First-principles data

[DFT (r2SCAN)] ordered Sn0.25Ge0.75O2 (space group #12) (remark: without LO-TO splitting): highest phonon wavenumber at q = 0 (without LO–TO splitting) = 828 cm⁻¹
[hybrid DFT (HSE06)] SnPb2MgSe4 (space group #12), under an applied pressure of 2 GPa (remark: without LO-TO splitting): highest phonon wavenumber at q = 0 (without LO–TO splitting) = 206 cm⁻¹
[vdW-DF-C09] LuAl (space group Pm-3m) (remark: without LO-TO splitting): highest phonon wavenumber at q = 0 (without LO–TO splitting) = 247 cm⁻¹
[DFT (PBEsol)] AuLaO2 (space group R-3m) (remark: without LO-TO splitting): highest phonon wavenumber at q = 0 (without LO–TO splitting) = 642 cm⁻¹
[DFT (r2SCAN)] NiRhHg3Mg (space group #12), under an applied pressure of 8 GPa (remark: without LO-TO splitting): highest phonon wavenumber at q = 0 (without LO–TO splitting) = 350 cm⁻¹
[PBEsol+SOC] NaIF6 (space group #148) (remark: without LO-TO splitting): highest phonon wavenumber at q = 0 (without LO–TO splitting) = 572 cm⁻¹
[PET-OMAD-S (machine-learned potential)] InZrSc2 (space group #123) (remark: doubtful: it relaxed to a cell whose proportions differ from the given one's by over 8%; without LO-TO splitting): highest phonon wavenumber at q = 0 (without LO–TO splitting) = 183 cm⁻¹
[DFT (r2SCAN)] Al3BP3As (space group Pmm2), -0.75% biaxial strain in the (001) plane (remark: without LO-TO splitting): highest phonon wavenumber at q = 0 (without LO–TO splitting) = 642 cm⁻¹
[hybrid DFT (HSE06)] orthorhombic lanthanum tantalate, (100) biaxial strain, ε = +3% (remark: without LO-TO splitting): highest phonon wavenumber at q = 0 (without LO–TO splitting) = 834 cm⁻¹ [experiment: unstrained LaTaO4 (P21/c): highest zone-centre phonon 832 cm⁻¹ (polycrystal, 97.5% dense, infrared reflectivity fit)]
[MACE-MPA-0+D3(BJ) (machine-learned potential)] BiSb3P4O4 (space group P1) (remark: without LO-TO splitting): highest phonon wavenumber at q = 0 (without LO–TO splitting) = 866 cm⁻¹
[DFT (r2SCAN)] Cd3Zn2Te5 (space group I-4m2) (remark: without LO-TO splitting): highest phonon wavenumber at q = 0 (without LO–TO splitting) = 183 cm⁻¹
[DFT (PBEsol)] CrVO4-type thallium(III) phosphate (remark: without LO-TO splitting): highest phonon wavenumber at q = 0 (without LO–TO splitting) = 1055 cm⁻¹